Computed values

formula, space group, case, method, remark, result, measured
SiZrGe2O8, #25, -, HSE06@PBE, -, theoretical smallest direct gap 4.169 eV, -
SrPbNb2O6, P4/mmm, -, SevenNet-l3i5 (machine-learned potential), -, bulk modulus 162 GPa, -
ordered W0.25Mo0.75Te2, #44, -0.5% strain applied along the [100] axis, rev-vdW-DF2, -, lattice constant a 3.517 Å; lattice constant b 28.16 Å; lattice constant c 6.129 Å; density 8.164 g/cm³; mean distance to the nearest neighbour 2.730 Å; shortest distance from W to its first shell of neighbours 2.734 Å, -
stishovite (silica), -, "+4.5% strain along the [110] axis, no transverse cell relaxation", GW (G0W0 from PBE), -, theoretical smallest direct gap 7.213 eV, "unstrained SiO2 (P42/mnm): optical gap 8.75 eV (single crystal, 290 K, optical absorption threshold)"
MnRbTe2, #119, -, LDA, -, density of states within about 0.2 eV of the Fermi level 0.443 states/eV per atom; mean Fermi velocity 3.602 10⁵ m/s; spin polarisation near the Fermi level 99.80 %; largest spin moment on one atom 3.712 μB, -
VTiTa2Ge4, #10, -, GGA-PBEsol, -, net moment 0.08 μB/atom, -
Li3AgSe2, #166, -, GGA-PBEsol, -, mean electron mass 0.43 m_e, -
ordered Sn0.75Ge0.25, #12, -, GGA-PBE, -, energy of formation 0.10 eV/atom, -
ScBiSe2Te, -, freestanding sheet, revPBE, -, theoretical smallest direct gap 1.152 eV, -
Tl2Co3CrSe4, #115, "+3.6% shear, axes [110] and [001]", rev-vdW-DF2, doubtful, density of states within about 0.2 eV of the Fermi level 0.517 states/eV per atom; spin polarisation near the Fermi level 40.24 %; largest spin moment on one atom 2.589 μB; energy relative to the unstrained cell 1.371 meV/atom; shear stress 0.609 GPa, -
HfMgAs2, #166, -, PET-OMAD-S (machine-learned potential), without LO-TO splitting, top optical phonon 224 cm-1, -
Co5Pt2Cu, P3m1, +0.5% biaxial strain in the (0001) plane, PET-OMat-S (machine-learned potential), -, volume 12.6 Å³/atom, -
NbTi2N3, #47, -, rev-vdW-DF2, -, density of states within about 0.4 eV of the Fermi level 0.440 states/eV per atom, -
Na3OCl, Pm-3m, -, GGA-PBEsol, -, static permittivity 15.7, -
TaTi2HfSi4, #47, -, optB86b-vdW, doubtful: it includes the strain energy of another functional's geometry, energy of formation -0.43 eV/atom, -
In6Se7, #11, -, r2SCANh, doubtful, theoretical band gap 0.67 eV, "band gap 0.73 eV (300 K, microtransmittance)"
MnS, P63/mmc, at 9 GPa, LDA, -, net moment 0.00 μB/atom, -
Ru2Sr3O5Br2, #139, -3% biaxial strain parallel to (001), GGA-PBEsol, -, lattice constant a 3.844 Å; lattice constant c 27.48 Å; density 5.765 g/cm³; mean distance to the nearest neighbour 2.313 Å; shortest distance from Sr to its first shell of neighbours 2.563 Å; longest distance from Sr to its first shell of neighbours 2.965 Å, -
Nb2LaCsO7, #123, -, r²SCAN, -, hole mass (harmonic mean over directions) 1.553 m_e, -
Sn4CoMn, #97, +1.5% biaxial strain parallel to (110), GGA-PBE, doubtful, volume 19.8 Å³/atom, -
V3ZrN4, #65, -, PET-OMat-S (machine-learned potential), not the ground state, lowest optical phonon at the zone centre (negative if imaginary) -174.4 cm⁻¹, -
MoTiBa2O6, #123, -, GGA-PBE, -, density of states within about 0.2 eV of the Fermi level 0.280 states/eV per atom, -
GaInAlN3, P3m1, -, AM05, -, hole mass (harmonic mean over directions) 0.700 m_e, -
Nb2HfN3, #123, -, WC, doubtful: it includes the strain energy of another functional's geometry, energy of formation -1.40 eV/atom, -